DFT results

mBEEF gives Sc2O2ClI (P4mm, #99) a hole mass (harmonic mean over directions) of 0.632 m_e. hybrid DFT (HSE06) predicts that TiMoNi2Zn2 (P-3m1, #164) has an energy of formation of -0.17 eV per atom. DFT (LDA) predicts that ScAgIn2 (Fm-3m) has a shear modulus (Hill average) of 23.32 GPa, a Young's modulus (Hill average) of 64.04 GPa, an elastic constant C11 of 108.6 GPa, an elastic constant C12 of 71.87 GPa, an elastic constant C44 of 27.35 GPa and a Poisson's ratio (Hill average) of 0.373. In experiments on Cu2O (cuprite, Pn-3m), the highest zone-centre phonon is 605 cm⁻¹ (single crystal, infrared reflectance with Kramers-Kronig transformation). DFT (LDA) gives Cu2O (Fm-3m, #225) (remark: without LO-TO splitting) a top optical phonon of 142 cm⁻¹. hybrid DFT (HSE06) gives Cs3RbLi2P2 (Pm, #6) a volume of 34.6 Å³ per atom. r2SCAN+SOC gives Hf2Ge (I4/mcm, #140) ((001) biaxial strain, ε = -1%) a volume of 18.9 Å³ per atom. hybrid DFT (HSE06) gives Sr2Ca2Mg2AsP3 (Cm) a mean electron mass of 0.34 electron masses. DFT (PBEsol) gives SrTaN2 (R-3m) (on the lattice of CaTaN2) (remark: without LO-TO splitting) a top optical phonon of 668 cm⁻¹. DFT (PBEsol) predicts that TiGeSi2O8 (Immm, #71) ((001) biaxial strain, ε = -1.6%) has an energy relative to the unstrained cell of 11.41 meV/atom and a mean in-plane stress, positive in tension of -13.33 GPa. PET-OMat-S (machine-learned potential) predicts that Hg2Zn4S5Se (R3m) (+2% biaxial strain in the (0001) plane) (remark: without LO-TO splitting) has a top optical phonon of 312 cm⁻¹. rVV10 gives InGeCrF6 (P3, #143) (remark: without LO-TO splitting) a top optical phonon of 533 cm⁻¹. MGGAC predicts that Ba4SeS2Te (Pmmm, #47) has a hole mass (harmonic mean over directions) of 0.595 m_e. rSCAN gives ScW (P4/nmm, #129) a density of states within about 0.2 eV of the Fermi level of 0.731 states/eV per atom and a mean Fermi velocity of 3.363 10⁵ m/s. Experiment gives HfB2 (P6/mmm) a resistivity of 8.8 μΩ cm (hexagonal, 298 K). DFT (r2SCAN) predicts that AlB2-type HfB2 (P6/mmm) has a resistivity from phonons at 300 K (in the basal plane) of 4.688 μΩ cm, a resistivity from phonons at 300 K (along c) of 5.698 μΩ cm, an electron-phonon coupling constant λ of 0.134 and an electrons' mean free path at 300 K of 45.80 nm. Measurements on ZnO (P63mc) find a thermal conductivity of 54 W/(m K) (single crystal, along c, 300 K). Measurements on ZnO (hexagonal, P63mc) find a thermal conductivity of 54 W/(m K) (300 K, mean over crystal axes). Measurements on ZnO (wurtzite, P63mc) find a thermal conductivity of 60 W/(m K) (in the basal plane). DFT (PBEsol) gives ZnO (I4/m, #87) a lowest optical phonon at the zone centre (negative if imaginary) of 70.30 cm⁻¹, a mean lattice thermal conductivity at 300 K of 11.93 W/(m K), a lattice thermal conductivity across the c axis at 300 K of 10.33 W/(m K), a lattice thermal conductivity along the c axis at 300 K of 15.14 W/(m K) and a mean lattice thermal conductivity at 300 K with a single isotope of each element of 12.33 W/(m K). rVV10 gives hexagonal Mg3BN3 ((0001) biaxial strain, ε = +1.5%) a lowest optical phonon at the zone centre (negative if imaginary) of 51.41 cm⁻¹.